DFT results

At the r2SCAN level, RbKPdBr4 (space group Pmmm) (+1.12% shear strain between [001] and [100]) shows a static dielectric constant of 5.0.
According to r2SCAN, tetragonal Sr2HfS4 (space group I4/mmm) has a theoretical band gap of 0.68 eV.
According to MACE-MPA-0 (machine-learned potential), tetragonal ordered MgS0.8Te0.2 (space group I-4m2) (-1% biaxial strain in the (001) plane) has a volume of 25.2 Å³ per atom.
At the sX-LDA level, alpha-oxygen (O) (at 1.5 GPa) shows a lowest optical phonon at the zone centre (negative if imaginary) of 147.5 cm⁻¹.
According to HSEsol, cubic RuGe (space group Pm-3m) has a theoretical band gap of 0.00 eV. Experimentally, RuGe (B20 cubic, P213) has a band gap of 0.15 eV (ceramic, electrical resistivity).
According to PBEsol, cubic Ba2ScTiO6 (space group Fm-3m) has a formation energy of -3.08 eV per atom.
At the r2SCAN level, tetragonal ordered Rb0.5Na0.5Br (space group P4/nmm) (remark: doubtful) shows a hole mass (harmonic mean over directions) of 1.266 m_e.
At the PBEsol level, orthorhombic MnAlIn (space group Imma) (remark: not the ground state) shows a volume of 17.9 Å³ per atom.